According to DFT-LDA, rubidium metaborate in R-3c, rhombohedral has a theoretical minimum direct band gap of 4.05 eV.
At the optB88-vdW level, BaCuTeF in P4/nmm shows a theoretical minimum direct band gap of 1.00 eV. As measured, it has a band gap of 2.3 eV (P4/nmm, 298 K, bulk).
According to HSE06 with spin-orbit coupling, hexagonal sodium antimonide in P63/mmc, hexagonal (on the r2SCAN+rVV10 structure) has a theoretical minimum direct band gap of 0.84 eV. As measured, it has a band gap of 1.1 eV (hexagonal, n-type photocathode).
According to CAM-B3LYP, silver indium telluride in I-42d, tetragonal (on the r2SCAN+rVV10 structure) has a theoretical minimum direct band gap of 3.22 eV. Experimentally, AgInTe2 (I-42d) has a smallest direct gap of 1.12 eV (300 K, absorption).
At the PBE0 level, double perovskite Ca2AlNbO6 shows a theoretical minimum direct band gap of 6.02 eV.
At the G0W0 from HSE06 level, jacobsite (Mn ferrite) (on the r2SCAN+U structure) shows a theoretical minimum direct band gap of 2.36 eV.
At the G0W0 from PBE level, vacancy-ordered double perovskite rubidium hexabromotellurate in Fm-3m, cubic (on the r2SCAN+rVV10 structure) shows a theoretical minimum direct band gap of 3.45 eV.
According to r2SCAN+D4, SmAlO3 in Pnma (remark: 4f levels left out) has a theoretical minimum direct band gap of 5.17 eV.
At the r2SCAN0 level, huntite-type gadolinium iron borate shows a theoretical minimum direct band gap of 5.28 eV.
At the G0W0 from HSE06 level, jalpaite Ag3CuS2 (on the r2SCAN structure) shows a theoretical minimum direct band gap of 1.16 eV. Measurements on Ag3CuS2 (I41/amd) find a band gap of 1.05 eV (room-temperature tetragonal, powder, 300 K, diffuse reflectance).
According to G0W0 from HSE06, delta-CsPbI3 in Pnma (on the r2SCAN+rVV10 structure) has a theoretical minimum direct band gap of 4.14 eV.
According to HSE06 hybrid DFT, sanbornite (barium disilicate) has a theoretical minimum direct band gap of 6.75 eV.
At the QSGW with the vertex level, Bi2 Cl8 Hg3 S2 in C2/m, monoclinic (on the r2SCAN+rVV10 structure) shows a theoretical minimum direct band gap of 5.10 eV. Experimentally, it has a band gap of 3.26 eV (optical measurement).
At the r2SCAN meta-GGA level, Na2 S6 Sn2 Zn1 in Fdd2, orthorhombic shows a theoretical minimum direct band gap of 2.19 eV. In experiments on it, the band gap is 2.71 eV (orthorhombic).
According to HSE06 hybrid DFT, Li2ZnGe in F-43m (on the r2SCAN structure) has a theoretical minimum direct band gap of 1.31 eV.
At the DD-r2SCANH level, Dy1 Ni1 Sb1 in F-43m, cubic (on the r2SCAN structure) (remark: 4f levels left out) shows a theoretical minimum direct band gap of 1.53 eV.